DFT results

## GaAlInP3 [Cm, No. 8]
DFT (PBEsol) results
density: 3.850 g cm⁻³
average nearest-neighbor distance: 2.386 Å
unit-cell edge length a: 13.71 Å
unit cell dimension b: 7.916 Å
unit cell dimension c: 9.678 Å
β (conventional cell): 90.04 degrees

## GeInGa3Te7 [P3m1, No. 156]
r2SCAN+rVV10 results
density: 6.373 g cm⁻³
average nearest-neighbor distance: 2.808 Å
unit-cell edge length a: 4.072 Å
unit cell dimension c: 23.40 Å
average distance from the In site to its 6 nearest neighbors: 2.963 Å

## bcc iron
DFT (PBE) results
density: 8.186 g cm⁻³
average nearest-neighbor distance: 2.451 Å
unit-cell edge length a: 2.830 Å
average distance from the Fe site to its 8 nearest neighbors: 2.451 Å
measured: density 7870 kg/m³ (at STP), a = 2.93 Å (δ (bcc), high-temperature phase, X-ray diffraction)

## Pb3HfSn2O9 [Cmmm, No. 65]
r2SCAN meta-GGA results
density: 9.529 g cm⁻³
average nearest-neighbor distance: 2.188 Å
unit-cell edge length a: 5.780 Å
unit cell dimension b: 17.36 Å
unit cell dimension c: 4.105 Å
average distance from the Sn site to its 6 nearest neighbors: 2.044 Å

## MgSn3O4 [P4mm]
rev-vdW-DF2 results
density: 5.148 g cm⁻³
average nearest-neighbor distance: 2.147 Å
unit-cell edge length a: 3.870 Å
unit cell dimension c: 9.574 Å
average distance from the Mg site to its 4 nearest neighbors: 1.987 Å

## rock-salt yttrium mononitride
DFT (PBEsol) results
density: 5.998 g cm⁻³
average nearest-neighbor distance: 2.424 Å
unit-cell edge length a: 4.848 Å
average distance from the Y site to its 6 nearest neighbors: 2.424 Å
measured: density 5.887 g/cm³ (X-ray), a = 4.894 Å (powder)

## MgCo6Si6 [P6/mmm]
r2SCAN meta-GGA results
density: 6.011 g cm⁻³
average nearest-neighbor distance: 2.336 Å
unit-cell edge length a: 4.859 Å
unit cell dimension c: 7.381 Å
average first-shell bond length around the Si site: 2.390 Å

## Ti2GaS4 [Fd-3m, No. 227], at 9 GPa
DFT (PBEsol) results
density: 4.190 g cm⁻³

## SnC3O8 [C2, No. 5]
r2SCAN meta-GGA results
density: 4.167 g cm⁻³
average nearest-neighbor distance: 1.424 Å
unit-cell edge length a: 5.857 Å
unit cell dimension b: 5.913 Å
unit cell dimension c: 6.508 Å
β (conventional cell): 90.03 degrees

## Ca2TiMnO6 [P4/mmm, No. 123]
DFT (PBEsol) results
density: 4.300 g cm⁻³
average nearest-neighbor distance: 2.027 Å
unit-cell edge length a: 5.325 Å
unit cell dimension c: 3.799 Å
average distance from the Mn site to its 6 nearest neighbors: 1.866 Å

## Ru2CoIrSi8 [R3m, No. 160]
DFT (PBEsol) results
density: 6.562 g cm⁻³
average nearest-neighbor distance: 2.374 Å
unit-cell edge length a: 3.800 Å
unit cell dimension c: 41.16 Å
average distance from the Ir site to its 8 nearest neighbors: 2.460 Å

## ScBN2 [R-3m, No. 166]
DFT-LDA results
density: 4.312 g cm⁻³
average nearest-neighbor distance: 1.956 Å
unit-cell edge length a: 2.863 Å
unit cell dimension c: 13.63 Å
average distance from the B site to its 6 nearest neighbors: 1.899 Å

## CeGa2 [P6/mmm, No. 191]
DFT (PBEsol) results
density: 7.314 g cm⁻³
average nearest-neighbor distance: 2.688 Å
average distance from the Ce site to its 12 nearest neighbors: 3.189 Å

## ScGaAl2O6 [R3]
DFT (PBE) results
density: 4.451 g cm⁻³
average nearest-neighbor distance: 1.917 Å
unit-cell edge length a: 5.001 Å
unit cell dimension c: 13.67 Å
average distance from the Sc site to its 6 nearest neighbors: 2.129 Å

## PbSnBi2 [R3m, No. 160]
DFT-LDA results
density: 9.958 g cm⁻³
average nearest-neighbor distance: 3.124 Å
unit-cell edge length a: 4.269 Å
unit cell dimension c: 23.58 Å
average distance from the Sn site to its 6 nearest neighbors: 3.116 Å

## BaPbTi2O6 [P4/mmm, No. 123]
DFT (PBEsol) results
density: 7.253 g cm⁻³
average nearest-neighbor distance: 2.129 Å
unit-cell edge length a: 3.947 Å
unit cell dimension c: 7.881 Å
average distance from the Pb site to its 12 nearest neighbors: 2.779 Å

## tetragonal zirconium dioxide
DFT-LDA results
density: 6.303 g cm⁻³
average nearest-neighbor distance: 2.075 Å
unit-cell edge length a: 3.563 Å
average distance from the Zr site to its 4 nearest neighbors: 2.075 Å
measured: density 6.09 g/cm³ (tetragonal, ceramic, Y2O3-stabilised), a = 5.11 Å (tetragonal, face-centred fluorite-type cell)

## SrSiCO [P3m1, No. 156]
DFT (PBEsol) results
density: 3.477 g cm⁻³
average nearest-neighbor distance: 2.009 Å
unit-cell edge length a: 3.604 Å
unit cell dimension c: 6.100 Å
average distance from the Sr site to its 4 nearest neighbors: 2.455 Å

## Fe2CoPd [Amm2, No. 38]
DFT (PBE) results
density: 9.038 g cm⁻³
average nearest-neighbor distance: 2.511 Å
unit-cell edge length a: 6.947 Å
unit cell dimension b: 3.852 Å
unit cell dimension c: 11.41 Å
average distance from the Pd site to its 12 nearest neighbors: 2.651 Å

## PtSSe [Cm, No. 8], Cm order
PBE+D3(BJ) results
density: 9.077 g cm⁻³
average nearest-neighbor distance: 2.437 Å
unit-cell edge length a: 9.589 Å
unit cell dimension b: 7.343 Å
unit cell dimension c: 7.960 Å
β (conventional cell): 126.9 degrees

## WMo2SnSe8 [P-6m2, No. 187]
PBE+D3(BJ) results
density: 7.459 g cm⁻³
average nearest-neighbor distance: 2.596 Å
unit-cell edge length a: 3.335 Å
unit cell dimension c: 26.04 Å
average distance from the Sn site to its 6 nearest neighbors: 2.766 Å

## Sr3ZnO4 [Pm-3m, No. 221]
DFT (PBEsol) results
density: 5.272 g cm⁻³
average nearest-neighbor distance: 2.490 Å
unit-cell edge length a: 4.981 Å
average distance from the Sr site to its 6 nearest neighbors: 2.490 Å

## Mn3Zn2In [P4/mmm, No. 123]
DFT (PBE) results
density: 7.644 g cm⁻³
average nearest-neighbor distance: 2.674 Å
unit-cell edge length a: 2.888 Å
unit cell dimension c: 10.69 Å
average distance from the In site to its 12 nearest neighbors: 2.872 Å

## SrNbO3 [P4/mbm, No. 127]
DFT-LDA results
density: 6.024 g cm⁻³
average nearest-neighbor distance: 2.128 Å
unit-cell edge length a: 5.605 Å
unit cell dimension c: 4.011 Å
average distance from the Nb site to its 6 nearest neighbors: 2.003 Å

## ordered Ge0.5Si0.5O2 [P1, No. 1], P1 order with 50% unlike pairs
DFT (PBE) results
remark: doubtful: the cells may differ in a second way, such as a distortion that only some of them made, so their differences needn't come from the stated change
density: 2.819 g cm⁻³
average nearest-neighbor distance: 1.673 Å

## zinc(II) selenide [P4/nmm, No. 129]
PBE+D3(BJ) results
density: 5.604 g cm⁻³
average nearest-neighbor distance: 2.514 Å
unit-cell edge length a: 4.064 Å
unit cell dimension c: 5.180 Å
minimum distance from Zn to any other atom: 2.514 Å
measured: ZnSe (zincblende, F-43m): density 5.27 g/cm³

## InBPAs [Pmm2, No. 25]
DFT (PBE) results
density: 4.954 g cm⁻³
average nearest-neighbor distance: 2.223 Å
unit-cell edge length a: 3.625 Å
unit cell dimension b: 3.739 Å
unit cell dimension c: 5.725 Å
average distance from the B site to its 4 nearest neighbors: 2.138 Å

## Hf2SiMoN4 [P4mm, No. 99]
DFT (PBE) results
density: 10.16 g cm⁻³
average nearest-neighbor distance: 2.100 Å
unit-cell edge length a: 3.124 Å
unit cell dimension c: 8.992 Å
average distance from the Si site to its 6 nearest neighbors: 2.195 Å

## potassium triselenide [Pnma, No. 62]
DFT (PBEsol) results
density: 3.566 g cm⁻³
average nearest-neighbor distance: 2.758 Å
unit-cell edge length a: 14.46 Å
unit cell dimension b: 9.548 Å
unit cell dimension c: 4.253 Å
average first-shell bond length around the Se site: 2.432 Å
measured: K2Se3 (Cmc21): density 3.31 g/cm³ (directly measured, not X-ray density)

## IrCu2Al3 [Fmm2, No. 42]
DFT (PBEsol) results
density: 8.039 g cm⁻³
average nearest-neighbor distance: 2.458 Å
unit-cell edge length a: 4.664 Å
unit cell dimension b: 9.302 Å
unit cell dimension c: 7.621 Å
average distance from the Ir site to its 13 nearest neighbors: 2.767 Å

## nickel, -0.75% biaxial strain in the (001) plane
DFT (PBE) results
density: 9.011 g cm⁻³
average nearest-neighbor distance: 2.469 Å
smallest first-neighbour distance of nickel: 2.469 Å
d_max from Ni to its first coordination shell: 2.489 Å
strain perpendicular to the (001) plane: 0.829 %
measured: unstrained Ni (cubic, Fm-3m): density 8.9 g/cm³ (293 K)

## LiZrNbAu [Pmm2, No. 25]
DFT (PBE) results
density: 8.956 g cm⁻³
average nearest-neighbor distance: 2.696 Å
unit-cell edge length a: 2.808 Å
unit cell dimension b: 4.398 Å
unit cell dimension c: 11.65 Å
average distance from the Au site to its 11 nearest neighbors: 2.901 Å